Simulation summary

CuGa2AsSe2 in Cmc21, (010) surface, 3.4 Å film by PBEsol+D3 => computed smallest direct gap 1.450 eV
Ca₃Ni₂Ga₃ in P1̄, triclinic, neutral antisite gallium on the nickel sublattice, 32-site supercell, all Δμ = 0 relative to the elemental phases by r²SCAN => defect formation energy 0.1 eV
In₂Al₂PAs₃ in P4̄m2, tetragonal by PET-OMat-S+D3(BJ) (machine-learned potential) => volume 25 Å³ per atom
Y₄SeS₃Te₂ in C2, monoclinic by PBEsol => hole mass (harmonic mean over directions) 0.357 m_e, shear modulus (Hill average) 23.12 GPa, Young's modulus (Hill average) 59.65 GPa, highest zone-centre vibration of the computed cell 315.0 cm⁻¹, energy of mixing from Y2Se2Te and Y2S2Te in the Immm structure 4.009 meV/atom, Poisson's ratio (Hill average) 0.290
Ti6MnP2 in P31m, W substituting for Ti (12-fold site), 1 in 18 by r2SCAN-L => density of states within about 0.4 eV of the Fermi level 0.959 states/eV per atom
Na₂AgCl₃ in Fmmm, orthorhombic by r²SCAN => bulk modulus 35 GPa
SrAu3 in R-3m, (11-20) surface, 11.7 Å film by r²SCAN => mean distance to the nearest neighbour 2.869 Å, distance between the film's outermost nuclei 9.413 Å, shortest distance between two atoms 2.758 Å
Pb₅SnTe₆(010) surface in C2/m, monoclinic, 6.8 Å thick by BEEF-vdW => work function 4.4 eV
Sc₃Pd₂In₄ in P6̄, hexagonal, neutral antisite palladium on the scandium sublattice, 27-site supercell by PBEsol => density of states within about 0.4 eV of the Fermi level 0.481 states/eV per atom
alpha-cristobalite GeO2 in P41212, Ir substituting for Ge, 1 in 8 by HSE06 => computed widest gap near the Fermi level 2.642 eV, computed gap between filled and empty levels 2.642 eV, net spin moment of the cell 3 μB, largest spin moment on one atom 1.918 μB [observed: undoped GeO2 (rutile, P42/mnm): band gap = 4.68 eV (10 K, optical absorption)]
β-aluminum titanate, nickel dopant on an aluminum site, dopant: Ni, 8.33% by r2SCAN+rVV10 (remark: doubtful: the run may have ended in a false, metastable or unconverged electronic or spin state) => net spin moment of the cell 3 μB, largest spin moment on one atom 2.006 μB
La₂Cu₂SO₃ in R3̄m, rhombohedral by MACE-MPA-0 (machine-learned potential) => volume 21 Å³ per atom
Ba₂AuGa₃Ge₄ in P4̄m2, tetragonal, neutral gallium vacancy defect (4-fold site), 30-site supercell, all Δμ = 0 relative to the elemental phases by r²SCAN (remark: doubtful) => defect formation energy 0.1 eV
CoPt₄Ni₃Si₈ in Pm, monoclinic, neutral antisite cobalt on the platinum sublattice (site 4 of 4), 32-site supercell, all Δμ = 0 relative to the elemental phases by LDA (remark: doubtful: it includes the strain energy of another functional's geometry) => defect formation energy 0.3 eV
B2 PdCu, platinum dopant on a copper site, 1 in every 16 substituted by r²SCAN => lattice constant a 2.991 Å, mean distance from the doped site to its 8 nearest neighbours 2.650 Å, change in volume per atom 1.144 %
Cd5Zn3S6Te2 in R3m, neutral Te vacancy (site 1 of 2), 48-atom cell, from the pure elements by r²SCAN => defect formation energy 0.9 eV
Ba2SrPd9 in C2/m, neutral Pd vacancy (site 1 of 3), 36-atom cell by rev-vdW-DF2 => density of states within about 0.4 eV of the Fermi level 0.712 states/eV per atom
In3Ga3AlSb7 in Cm, neutral H interstitial, 42-atom cell, from the pure elements by r²SCAN => defect formation energy 1.3 eV
GdCo9Si2 in I41/amd, Mn substituting for Co (12-fold site), 1 in 18 by SevenNet-0 (machine-learned potential) => substitution energy 0.0 eV
Ba4GeBr4 in P-1 by HSE06 => lattice constant a 4.844 Å, lattice constant b 8.493 Å, lattice constant c 10.63 Å, density 3.914 g/cm³, mean distance to the nearest neighbour 3.273 Å, mean distance from Ge to its 6 nearest neighbours 3.248 Å
Rh₄Pt₅(110) surface in I4/mmm, tetragonal, 11.6 Å thick by PBEsol => work function 5.6 eV
Cu₂HgGeSSe₃ in Cm, monoclinic, platinum dopant on a copper site, 1 in every 8 substituted by r2SCAN+rVV10 (remark: doubtful: it includes the strain energy of another functional's geometry) => substitution energy 1.5 eV
HfZrTi₂Sn₂S₁₂ in P1, triclinic by PET-OMat-S+D3(BJ) (machine-learned potential) => shear modulus (Hill average) 23.61 GPa, Young's modulus (Hill average) 59.16 GPa, highest zone-centre vibration of the computed cell 355.6 cm⁻¹, energy of mixing from HfTiSnS6 and ZrTiSnS6 in the Cm structure 0.064 meV/atom, Poisson's ratio (Hill average) 0.253
Ti₅C₃Si₂ MAX phase by LDA => density of states within about 0.4 eV of the Fermi level 0.333 states/eV per atom